Formula & Symmetry & System & Theory & Remark & Result & experiment \\
\hline
ordered Ga0.5In1.5O3 & Cm, No. 8 & - & MACE-MPA-0 (machine-learned potential) & - & volume 13.0 Å^3/atom & - \\
Mg-Li compound Mg7Li & P-6m2, No. 187 & biaxial ε∥ = -1.5%, (0001) plane & PET-MAD-S 1.6 (machine-learned potential) & - & volume 21.7 Å^3/atom & - \\
rhombohedral double perovskite Ba2LaIrO6 & - & biaxial ε∥ = -2.4%, (0001) plane & PET-OMat-S (machine-learned potential) & - & strain energy 7.604 meV atom⁻¹; average in-plane stress (tensile positive) -2.859 GPa & - \\
nickel silicide (NiSi) & Pmmn, No. 59 & pressurized to 12 GPa & r2SCAN & - & lowest zone-center optical phonon frequency (negative if imaginary) 197.3 cm^-1 & - \\
α-Si3N4 & P31c & +1.6% biaxial strain in the (11-20) plane & HSE06@PBE & - & computed band gap Eg 6.08 eV & unstrained Si3N4 (P31c): optical gap = 5.6 eV (powder, diffuse reflectance edge) \\
Ge2ScSb3Se8 & C222 & - & PBEsol & - & volume 24.7 Å^3/atom & - \\
ordered Sc0.5In0.5N & P3m1, No. 156 & (0001) biaxial strain, ε∥ = +3.6%, ε⊥ = 0 & LDA & - & strain energy 38.39 meV atom⁻¹; average in-plane stress (tensile positive) 11.53 GPa & - \\
rubidium oxide (RbO) & P-62m, No. 189 & - & r2SCAN & - & formation enthalpy -1.13 eV/atom & Rb2O2 (Immm): formation enthalpy = -472 kJ/mol, or -1.223 eV/atom (298 K) \\
Ga2S2Se & Imm2, No. 44 & - & r2SCAN & - & computed min. direct gap 1.024 eV & - \\
palladium nickel silicide (PdNiSi2) & Pmm2, No. 25 & - & PET-OMat-S (machine-learned potential) & doubtful; without LO-TO splitting & highest optical phonon frequency at Γ 393 cm^-1 & - \\
Fe-Co-Ni compound FeCoNi2 & C2/m, No. 12 & - & LDA & - & volume 10.2 Å^3/atom & - \\
tin selenide (SnSe) & - & 2D sheet & PBE & without LO-TO splitting & highest optical phonon frequency at Γ 193 cm^-1 & - \\
α-Sr2VO4 & I4/mmm, No. 139 & biaxial ε∥ = -0.75%, (110) plane & vdW-DF-cx & - & net magnetization 0.12 μB/atom & - \\
hafnium molybdenum nitride (HfMoN2) & P-3m1, No. 164 & biaxial ε∥ = -1.6%, (10-10) plane & PBE & - & volume 10.8 Å^3/atom & - \\
zinc-blende GaP & F-43m, No. 216 & - & PBEsol & - & energy difference ΔE with respect to the wurtzite phase -8.95 meV atom⁻¹ & - \\
ordered Mg0.5Zn0.5O & R-3m, No. 166 & uniaxial strain ε = +1% along [11-20] & PBEsol+D3 & without LO-TO splitting & highest optical phonon frequency at Γ 630 cm^-1 & - \\
Cs4PbCTe & R3m, No. 160 & - & PBE & - & formation enthalpy 0.03 eV/atom & - \\
SnSi5C6 & P3m1, No. 156 & biaxial ε∥ = -1.2%, (0001) plane & GLLB-SC & - & electron effective mass 0.54 mₑ & - \\
Ni-Cu compound NiCu5 & C2/m, No. 12 & biaxial ε∥ = -2%, (001) plane & TPSS & - & DOS within ~0.2 eV of EF 0.400 states/eV per atom & - \\
cobalt nickel silicide (CoNiSi4) & P4/mmm, No. 123 & uniaxial strain ε = +2% along [001] & PBE & - & lowest zone-center optical phonon frequency (negative if imaginary) 177.6 cm^-1 & - \\
ordered Sn0.375Ge0.625 & P3m1, No. 156 & - & RPBE & doubtful: it includes the strain energy of another functional's geometry & formation enthalpy 0.12 eV/atom & - \\
Ge2SbGaTe5 & P3m1, No. 156 & (0001) biaxial strain, ε∥ = +3%, ε⊥ = 0 & LDA & doubtful & DOS within ~0.2 eV of EF 0.268 states/eV per atom & - \\
ordered Al0.25In0.75 & Pm-3m, No. 221 & - & PBE & without LO-TO splitting & highest optical phonon frequency at Γ 131 cm^-1 & - \\
ordered Hf0.25Zr0.75O2 & Pmm2, No. 25 & biaxial ε∥ = +1%, (010) plane & PET-OMat-S (machine-learned potential) & - & strain energy 1.855 meV atom⁻¹; average in-plane stress (tensile positive) 2.476 GPa & - \\